DFT results

crystal, symmetry, system, observed, theory, remark, result
rhombohedral PtNi3Rb3O8, "R-3c, #167", -, -, r2SCAN+U, the magnetic order is undecided, maximum local moment m_max 1.06 μB; saturation magnetisation μ_0M_s 0.17 T; magnetic energy difference ΔE = E_other − EFM (lowest-energy other order) 0.2 meV per magnetic atom
orthorhombic VRbO3, "Pbcm, #57", -, -, GGA-PBE, -, ΔEf -2.37 eV per atom
monoclinic CoNa3F6, "P2_1/c, #14", -, -, r2SCAN+U, -, computed direct gap Eg^dir 2.54 eV
orthorhombic SrBrCl, "Pnma, #62", -, -, r2SCAN+rVV10, -, atomic volume 29.2 A^3/atom
monoclinic Mn5Li6O8, "C2, #5", -, -, r²SCAN, -, computed direct gap Eg^dir 1.70 eV
rhombohedral Zn14Pd3La2, "R-3m, #166", -, -, r²SCAN, -, atomic volume 16.5 A^3/atom
tetragonal KBF4, "P4/n, #85", -, -, DD-r2SCANH, -, computed Eg 15.03 eV
orthorhombic Sn3Pt2La3, "Cmcm, #63", -, -, GGA-PBE, -, net magnetic moment μ 0.00 Bohr magnetons per atom
rhombohedral MnPb2TeO6, "R3, #146", -, -, r2SCAN+U, -, maximum local moment m_max 4.19 μB; saturation magnetisation μ_0M_s 0.00 T; magnetic energy difference ΔE = E_other − EFM (lowest-energy other order) -26 meV per magnetic atom
hexagonal LiIO3, -, -, formation enthalpy = -120.31 kcal/mol (298 K), r²SCAN, -, ΔEf -1.00 eV per atom
cubic SnNiMn, "F-43m, #216", compare: mixture, -, LDA against the same mixture, -, LDA decomposition energy (compound minus competing-phase mixture) 120 meV/atom
monoclinic ScAu3Cl6, "C2/m, #12", -, -, r2SCAN+D4, -, net magnetic moment μ 0.00 Bohr magnetons per atom
orthorhombic Co2LiBS4, "Pmn2_1, #31", -, -, r²SCAN, -, atomic volume 16.6 A^3/atom
Ac2NiMnO6, R-3, -, -, r²SCAN, -, density 9.15 g/cc; E_compound − E_competing phases -46 meV/atom; cohesive energy (E_coh) 6.04 eV per atom
FeO, I-4m2, -, "FeO (R-3m): volume = 10.04 Å³/atom (12 K, diffraction)", r2SCAN+rVV10, -, atomic volume 11.5 A^3/atom
trigonal Bi2BaSb, "P3_121, #152", -, -, optB86b-vdW, -, atomic volume 32.4 A^3/atom